formula & space group & system & theory & calculated band gap [eV] & observed \\
\hline
B$_{4}$RhTi$_{3}$ & Pmmm & - & DFT (r2SCAN) & 0.00 & - \\
Ca3Ga3TaSi2O14 & P321 & - & an optimally tuned hybrid with spin-orbit coupling & 7.40 & - \\
BaNaP & P$\bar{6}$2m & - & hybrid DFT (HSE06) & 1.56 & - \\
Cu$_{2}$O$_{5}$S$_{2}$Sc$_{2}$Sr$_{3}$ & I4/mmm & - & DFT (r2SCAN) & 2.26 & band gap 3.11 eV (powder, diffuse reflectance) \\
thallium(I) arsenate & P6$_{3}$ & - & hybrid DFT (HSE06) & 3.38 & - \\
SnF3 & R-3 & - & hybrid DFT (HSE06) & 4.48 & - \\
SnI2 & Pnma & - & hybrid DFT (HSE06) & 2.68 & SnI2 (C2/m): band gap 2.4 eV \\
Ga$_{2}$GeN$_{4}$Zn & P$\bar{4}$2m & - & hybrid DFT (HSE06) & 2.68 & Ga2GeN4Zn (alloy, P63mc): band gap 3.02 eV \\
BiPdNbO5 & Pm & - & an optimally tuned hybrid with spin-orbit coupling & 2.40 & - \\
Al$_{2}$HgTe$_{4}$ & I$\bar{4}$ & - & hybrid DFT (HSE06) & 1.96 & - \\
CuGaS2 & Pmc21 & no spin & hybrid DFT (HSE06) & 1.88 & CuGaS2 (chalcopyrite, I-42d): band gap 2.5 eV (298 K) \\
AsCuPtS$_{2}$ & Cmc2$_{1}$ & - & hybrid DFT (HSE06) & 0.43 & - \\
GaSnGeP & R3m & - & hybrid DFT (HSE06) & 0.16 & - \\
CuHfNaS$_{3}$ & Cmcm & - & hybrid DFT (HSE06) & 1.55 & CuHfNaS3 (Pnma): band gap 1.5 eV (powder, diffuse reflectance) \\
AgAl$_{7}$Cd & P$\bar{3}$m1 & - & DFT (PBEsol) & 0.00 & - \\
Zn2(TeO3)Cl2 & P21/m & - & hybrid DFT (HSE06) & 4.14 & - \\
Ba$_{4}$InSn$_{3}$ & Pmm2 & - & DFT (r2SCAN) & 0.00 & - \\
Cs2BrClF2 & Cmmm & - & DD-r2SCANH with spin-orbit coupling & 6.01 & - \\
ordered Ca$_{2}$NI$_{0.5}$Br$_{0.5}$ & R$\bar{3}$m & - & DD-r2SCANH with spin-orbit coupling & 3.91 & - \\
β-MnO2 & P42/mnm & - & r2SCAN+U & 0.72 & band gap 0.25 eV (pyrolusite) \\
Cu$_{2}$S$_{2}$SeSi & Imm2 & - & hybrid DFT (HSE06) & 1.26 & - \\
LiMg2In2 & Cmmm & no spin & DFT (r2SCAN) & 0.00 & - \\
CaLaMg$_{2}$ & Fm$\bar{3}$m & - & DFT (PBEsol) & 0.00 & - \\
CdI2-type SiS2 & P-3m1 & - & DD-RSH-CAM & 2.56 & - \\
CrISe & P4$_{2}$/mmc & - & r2SCAN+rVV10 & 0.06 & - \\
GeO$_{6}$Si$_{2}$ & C2 & - & hybrid DFT (HSE06) & 6.59 & - \\
As$_{4}$CuSi$_{2}$Tl & I$\bar{4}$ & - & hybrid DFT (HSE06) & 0.78 & - \\
magnesium hexafluorotitanate & R$\bar{3}$ & - & hybrid DFT (HSE06) & 7.05 & - \\
F$_{3}$O$_{3}$Rb$_{3}$W & R3 & - & hybrid DFT (HSE06) & 6.16 & - \\
1T-tantalum carbosulfide & P$\bar{3}$m1 & - & r2SCAN+D3 & 0.00 & - \\
HfO$_{6}$Sb$_{2}$ & P3 & - & hybrid DFT (HSE06) & 3.04 & - \\
ZnCl2 & I-42d & - & DD-r2SCANH with spin-orbit coupling & 7.31 & - \\